Crystal; Symmetry; Case; Method; Remark; Result; expt.
AlN; -; slab model of the (112̄0) surface, roughly 8 angstroms thick; DFT-PBE; -; electron affinity χ 2.95 eV; -
CdPb(112̄0); P6̄m2, No. 187; 6.8 Å slab; DFT-PBEsol; -; work function 3.78 eV; -
TiVSi₄(110); F222, No. 22; 6.1 Å slab; DFT-PBEsol; -; work function 4.27 eV; -
InGaP2; P3m1; (11-20) surface, 4.0 Å film; DFT-PBEsol; -; surface energy σ 0.55 J/m2; -
wurtzite GaAs; P63mc; (10-10) surface, 13.9 Å film; HSE06@PBE; -; computed E_gap 1.47 eV; bulk GaAs (F-43m): band gap 1.5 eV (300 K)
SnSi₂; Cm, No. 8; Sb at the Sn position (Sb_Sn) (site 3 of 4), site fraction 1/12; DFT-r2SCAN; -; energy of substitution 0.43 eV; -
ordered Mg₀.₇₅Zn₀.₂₅O(010); C2/m, No. 12; 6.0 Å slab; DFT-PBE; -; electron affinity χ 3.40 eV; -
As₂S₃; -; nanosheet; DFT-PBE; doubtful; lattice parameter a 4.588 Å; -
AuCu₂Sn; Amm2, No. 38; -; DFT-PBE; -; DOS near EF (about ±0.4 eV) 0.307 states/eV per atom; -
ordered Al₀.₅Ga₀.₅N; P4/mmm, No. 123; -; CHGNet 0.3.0+D3(BJ) (machine-learned potential); -; volume 8.9 Å3/atom; -
ordered Sn₀.₅GeSi₃.₅C; Cm, No. 8; -; DFT-r2SCAN; doubtful: the cell and its end members may not have kept one structure; energy of mixing ΔE_mix (reference states: Ge₃Si₇C₂ and Sn₃Si₇C₂, both in space group Cm) 10.45 meV per atom; -
Nb; Im3̄m, No. 229; -; vdW-DF-cx; -; volume 17.7 Å3/atom; volume 18.56 Å³/atom (diffraction)